Within PBE, MgSnBi2 (R3m) is found to have a formation energy of 0.0 eV per atom.
Sc2YAlO6 (P-6m2) was studied in PBEsol, where its electron effective mass equals 0.62 electron masses.
Within PBE, ZnTe (P63mc) is found to have a lowest optical phonon at the zone centre (negative if imaginary) of 35.71 cm⁻¹.
Within r2SCAN, PbHgTe2 (R-3m) is found to have a lattice constant a of 4.480 Å, a lattice constant c of 21.71 Å, a density of 8.752 g/cm³ and a mean distance to the nearest neighbour of 3.127 Å.
Sc4In3N7 (R-3m) ((0001) in-plane biaxial strain of -2%) was studied in PBE, where its energy relative to the unstrained cell equals 13.77 meV/atom and its mean in-plane stress, positive in tension equals -9.155 GPa.
Within PBEsol, Ta6O13 (C2/m) ((001) in-plane biaxial strain of +2.4%) is found to have a volume of 14 Å³ per atom.
A 2D slab of copper(I) tetrathiomolybdate (Cu2MoS4) was studied in PBEsol, where its mean distance to the nearest neighbour equals 2.244 Å, its height between the outermost atoms equals 2.572 Å, its lattice constant a equals 5.342 Å and its mean distance from the Mo site to its 4 nearest neighbours equals 2.227 Å.
ScMn6Sn6 (P6/mmm) was studied in r2SCAN (remark: doubtful: it includes the strain energy of another functional's geometry), where its formation energy equals -0.2 eV per atom.
Within PBE, cubic tungsten(VI) oxide ((110) in-plane biaxial strain of -1%) is found to have a volume of 14 Å³ per atom. Experimentally, unstrained WO3 (P21/c) has a volume of 13.24 Å³/atom (diffraction).
CoTi2O4 (Fd-3m) was studied in r2SCAN, where its volume equals 11 Å³ per atom.
NiRh2 (Immm) was studied in MACE-MPA-0 (machine-learned potential), where its bulk modulus equals 245 GPa.
Within PBE, strontium hafnate (SrHfO3) (Imma) is found to have a formation energy of -3.4 eV per atom. Experiment gives SrHfO3 (monoclinic) a formation enthalpy of -1783.6 kJ/mol, or -3.6972 eV/atom (298 K).
Within PET-OMat-S (machine-learned potential), LiDyS2 (R-3m) is found to have a volume of 20 Å³ per atom.
Mg2GeSiN4 (P21) was studied in PET-OMAD-S (machine-learned potential), where its shear modulus (Hill average) equals 91.45 GPa, its Young's modulus (Hill average) equals 230.8 GPa, its Poisson's ratio (Hill average) equals 0.262, its longitudinal speed of sound in a polycrystal equals 8.637 km/s, its transverse speed of sound in a polycrystal equals 4.905 km/s and its elastic Debye temperature equals 725.3 K.
aluminum tantalate (AlTaO4) (Cmmm) (external pressure of 3 GPa) was studied in HSE06, where its calculated smallest direct gap equals 3.424 eV.
Cu2Sb-type MnAlGe (P4/nmm) was studied in WC, where its density of states within about 0.2 eV of the Fermi level equals 0.516 states/eV per atom, its spin polarisation near the Fermi level equals -47.78 % and its largest spin moment on one atom equals 1.752 μB. Measurements on it find an ordered moment of 1.7 μB (Cu2Sb type, for Mn, M(I) site).
Within r2SCAN, Ge2Sb2S5 (Cm) is found to have a volume of 25 Å³ per atom.
Within PBE, InCrCN (P4/mmm) is found to have a volume of 12 Å³ per atom.
hexagonal lanthana (P-3m1) was studied in LDA (remark: doubtful), where its hole mass (harmonic mean over directions) equals 1.549 m_e.
titanium(IV) chloride (TiCl4) (P2/c) was studied in PBE+D3(BJ) (remark: without LO-TO splitting), where its highest zone-center phonon equals 442 cm⁻¹.
A 2D slab of TiSTe (in-plane εxx = εyy = -2%) was studied in PBE, where its mean distance to the nearest neighbour equals 2.529 Å, its height between the outermost atoms equals 3.185 Å, its shortest distance from Ti to its first shell of neighbours equals 2.393 Å and its longest distance from Ti to its first shell of neighbours equals 2.393 Å.
CdI2-type iron(II) bromide was studied in rev-vdW-DF2, where its lattice constant a equals 3.674 Å, its lattice constant c equals 6.214 Å, its density equals 4.930 g/cm³, its mean distance to the nearest neighbour equals 2.602 Å, its shortest distance from Fe to its first shell of neighbours equals 2.602 Å and its longest distance from Fe to its first shell of neighbours equals 2.602 Å. In experiments on it, a = 3.772 Å (CdI2 type) and the density is 4.64 g/cm³ (CdI2 type).
Within HSE06, Ba2ZrTiO6 (Fm-3m) (external pressure of 5 GPa) is found to have a calculated band gap of 3.8 eV. When Ba2ZrTiO6 (alloy, Pm-3m) at ambient pressure is measured, the band gap is 3.3 eV (diffuse reflectance).
Within revPBE, YBa2Cu3O7 (Pmmm) is found to have a density of states within about 0.4 eV of the Fermi level of 0.324 states/eV per atom.
Within r2SCAN, Pd4GeSi3 (P21) is found to have a density of states within about 0.4 eV of the Fermi level of 0.299 states/eV per atom.
Sc4O3S3 (P2/m) was studied in SevenNet-l3i5 (machine-learned potential), where its volume equals 16 Å³ per atom.
Within PBE, Cu2HgSiO4 (P-3m1) (remark: doubtful) is found to have a density of states within about 0.2 eV of the Fermi level of 0.395 states/eV per atom.
Ca2AlNbO6 (P4/mmm) was studied in MACE-MPA-0 (machine-learned potential), where its lowest optical phonon at the zone centre (negative if imaginary) equals -72.21 cm⁻¹.
Y2Au2MgSn (P3m1) was studied in PBE, where its formation energy equals -0.7 eV per atom.
Within HSE06@PBE, In2Al3As5 (C2) ((001) in-plane biaxial strain of -1%) is found to have a calculated smallest direct gap of 1.527 eV.
Within r2SCAN+D3(BJ), NbSeS (P-3m1) (lattice parameters set to MoSeS values) is found to have a mean distance to the nearest neighbour of 2.501 Å and a mean distance from the Nb site to its 6 nearest neighbours of 2.501 Å.
Within PBE, Cd2SeTe (P3m1) is found to have a shear modulus (Hill average) of 12.72 GPa, a Young's modulus (Hill average) of 34.41 GPa, an elastic constant C11 of 56.49 GPa, an elastic constant C12 of 31.80 GPa and an elastic constant C13 of 27.04 GPa.